compound & symmetry & system & method & remark & CBM depth below vacuum [eV] & experiment \\
\hline
CdCl2-type cadmium bromide & - & freestanding sheet, 3 layers & HSE06 & - & 3.85 & - \\
RbYS2 & R-3m & (11-20) surface, 4.1 Å film & LAK & - & 2.08 & - \\
M'-type yttrium tantalate(0 1 0) slab & - & 16.3 Å film & HSE06@PBE & - & 2.81 & - \\
rock-salt KCl & Fm-3m & (001) surface, 15.6 Å film & PBEsol & - & 1.21 & KCl (Fm-3m): electron affinity = 0.6 eV (published photoelectric threshold minus luminescence-excitation gap) \\
monoclinic AlGaO3 & C2/m & (100) surface, 15.7 Å film & HSE06@PBE & - & 3.92 & - \\
α-cadmium sulphate(1 0 0) slab & - & 9.8 Å film & PBEsol & - & 4.71 & - \\
antifluorite sodium sulphide(1 1 1) slab & Fm-3m, #225 & 3.8 Å film & r2SCAN & - & 1.28 & - \\
ordered Sn$_{0.5}$Ge$_{0.5}$(11-20) slab & R-3m, #166 & 8.8 Å film, hydrogen-capped & PBE & - & 4.26 & - \\
GeSi$_2$(11-20) slab & P3m1, #156 & 3.9 Å film, hydrogen-capped & HSE03 & - & 2.71 & - \\
InGaAlSb$_3$(0 1 0) slab & Imm2, #44 & 8.9 Å film & HSE06@PBE & - & 3.74 & - \\
GeSi3 & Pmn21 & (110) surface, 10.4 Å film, hydrogen-capped & HSE06@PBE & - & 3.33 & - \\
α-MgCl2 & R-3m & sheet, 2 layers & PBE+D3 & - & 2.38 & - \\
MgZnO2 & P3m1 & (11-20) surface, 4.9 Å film & PBE & - & 3.41 & - \\
Ge$_4$H & - & freestanding sheet, with F for the outermost H & revPBE+D3(BJ) & - & 7.12 & - \\
ordered Sn$_{0.5}$Si$_{0.5}$O$_2$(1 0 0) slab & P-42$_1$m, #113 & 4.5 Å film & HSE06@PBE & - & 4.99 & - \\
YAl$_2$N$_3$(1 1 0) slab & Cmc2$_1$, #36 & 15.0 Å film & LAK & - & 1.58 & - \\
guanajuatite (bismuth(III) selenide) & - & freestanding sheet, 1 layer & r²SCAN+D4 & - & 4.31 & - \\
ordered PbSe$_{0.75}$Te$_{0.25}$(1 0 0) slab & C2/m, #12 & 21.4 Å film & revPBE & - & 4.24 & - \\
4H-gallium selenide & - & freestanding sheet, 3 layers & HSE06@PBE & - & 3.70 & GaSe (phase not stated): electron affinity = 3.35 eV \\
ordered PtSe$_{0.25}$S$_{1.75}$ & - & freestanding sheet & BLYP & doubtful & 4.47 & - \\
LiI & - & (110) film, about 11 Å thick, with H for the outermost I & PBEsol & - & 1.34 & - \\
SiGe & Pmma & (001) surface, 22.4 Å film, hydrogen-capped & SCAN & - & 3.81 & - \\
B1 magnesium oxide(1 1 0) slab & - & 14.9 Å film & PBE & - & 2.13 & MgO (Fm-3m): electron affinity = 1 eV \\
4H-Ge & P63/mmc & (10-10) surface, 13.9 Å film, hydrogen-capped & r²SCAN+D3(BJ) & - & 3.55 & - \\
NaLiAsPN$_4$(1 0 0) slab & I-4, #82 & 12.4 Å film & PBE & - & 3.30 & - \\
ordered AlTe$_{0.5}$Se$_{0.5}$ & R3m, #160 & freestanding sheet, 1 layer & PBE+D3(BJ) & doubtful & 3.61 & - \\
cassiterite (tin dioxide) & - & (1 0 0) slab, 7.2 Å film & HSE06@PBE & - & 6.24 & SnO2 (P42/mnm): electron affinity = 4.8 eV \\
ZnWO$_4$ (zinc tungstate) & P2/c, #13 & (0 0 1) slab, 5.0 Å film & PBEsol & - & 3.90 & - \\
GaTe (gallium telluride) & - & freestanding sheet & vdW-DF-cx & - & 3.76 & - \\
Hf$_3$SnSe$_2$S$_6$ & - & neutral missing Se atom in a sheet, 36-atom cell & RPBE & - & 5.25 & - \\
GaTeCl & Pnnm & sheet, 3 layers & PBE+D3(BJ) & - & 4.33 & - \\
BaSnS$_2$ & - & (010) slab, about 12 Å thick & HSE06@PBE & - & 1.68 & - \\